Ga6AsP3N2 (P1, #1) | DFT (PBEsol) | E_f -0.36 eV atom⁻¹
HgCd2Be2Te5 (R3m, #160) | DFT-LDA | E_f -0.23 eV atom⁻¹
GeBiSbTe4 (R3m, #160) | DFT-LDA (remark: doubtful: it includes the strain energy of another functional's geometry) | E_f -0.12 eV atom⁻¹
sapphire (aluminum oxide) | r²SCAN+rVV10 (remark: doubtful: it includes the strain energy of another functional's geometry) | E_f -3.44 eV atom⁻¹; vs measured: formation enthalpy = -1675.7 kJ/mol (corundum, single crystal, 298.15 K, combustion calorimetry)
cubic cadmium sulphide (F-43m, #216) | PET-OMat-S+D3(BJ) (machine-learned potential) | E_f -0.68 eV atom⁻¹; vs measured: formation enthalpy = -147.6 kJ/mol (powder, 298 K, oxide melt drop solution calorimetry)
GaAl2 (Immm) | DFT (PBE) | E_f 0.03 eV atom⁻¹
Ag6Ca6SbAsP4 (P-6, #174) | WC (remark: doubtful: it includes the strain energy of another functional's geometry) | E_f -0.82 eV atom⁻¹
HZO (C2/m, #12) | MACE-MPA-0 (machine-learned potential) | E_f -3.55 eV atom⁻¹
SnTaBa2O6 (P4/mmm, #123) | DFT-LDA (remark: doubtful: it includes the strain energy of another functional's geometry) | E_f -2.91 eV atom⁻¹
AlGaInN3 (P2_1, #4) | PET-OMAD-S+D3(BJ) (machine-learned potential) | E_f -0.77 eV atom⁻¹
CrPSe4 (C2/m, #12), ultrathin sheet, layer number N = 1 | rev-vdW-DF2 | E_f -0.16 eV atom⁻¹
Ti3SnSe8 (P-3m1) | PBE+D3(BJ) | E_f -0.88 eV atom⁻¹